Crystal; Space group; Functional; Remark; Result; lab value
monoclinic Li2SO4·H2O; P2_1; SCAN; -; volume per atom 10.1 Å3/atom; volume 10.33 Å³/atom (diffraction)
otavite (CdCO3); -; DFT (PBEsol); -; formation enthalpy -1.41 eV atom⁻¹; formation enthalpy -750.6 kJ/mol
rhombohedral SnP2S6; R3; B3LYP; it relaxed far from the starting structure; theoretical smallest valence-to-conduction band separation at the same k-point 2.68 eV; -
cubic HfRh3; Pm-3m; revTPSS; -; lattice parameter along the a axis 3.895 Å; a = 3.912 Å (Cu3Au type)
tetragonal TiAu2; I4/mmm; vdW-DF-cx; -; local spin moment on Ti 0.39 Bohr magnetons; -
bcc Li; -; SCAN; -; lattice parameter along the a axis 3.469 Å; a = 3.491 Å
tetragonal ThOSe; P4/nmm; HSEsol; -; theoretical smallest valence-to-conduction band separation at the same k-point 1.39 eV; band gap 1.65 eV (single crystal, single-crystal optical absorption)
CuAl2O4 spinel; -; AM05; -; lattice parameter along the a axis 8.088 Å; a = 8.08 Å (powder X-ray diffraction at room temperature)
kotoite-type Mg3(BO3)2; -; DFT (LDA); -; volume per atom 9.0 Å3/atom; volume 9.29 Å³/atom (diffraction)
chalcopyrite AgGaTe2; -; r²SCAN0; -; "lattice parameter along the a axis 6.355 Å; unit-cell edge length c 12.037 Å"; a = 6.301, c = 11.96 Å (chalcopyrite, 298 K)
Mn5Si3-type Y5Si3; -; r²SCAN+D4; -; "lattice parameter along the a axis 8.436 Å; unit-cell edge length c 6.376 Å"; a = 8.429, c = 6.352 Å (Mn5Si3 type)
LiClO4; Pnma; MS2; -; formation enthalpy -0.52 eV atom⁻¹; formation enthalpy -368.6 kJ/mol
PbCl2-type ThS2; Pnma; revTPSS; -; formation enthalpy -2.08 eV atom⁻¹; formation enthalpy -627 kJ/mol (orthorhombic)
orthorhombic Zn2PN3; Cmc2_1; HSE06+D3; -; "lattice parameter along the a axis 9.276 Å; lattice constant b 5.413 Å; unit-cell edge length c 4.883 Å"; a = 9.418, b = 5.44, c = 4.948 Å (powder X-ray diffraction, on the paper's own axes)
MgO; -; revPBE+D3; -; zone-centre transverse optical phonon frequency 409 cm-1; zone-centre TO phonon 398 cm⁻¹ (rock-salt)
ThCr2Si2-type LaPd2As2; -; vdW-DF3-opt2; -; "compressional wave velocity v_p 4.23 km s⁻¹; S-wave velocity V_S 2.03 km s⁻¹; Debye temperature (Θ_D) 252 K"; Debye temperature 261 K (calorimetric, low-temperature specific heat)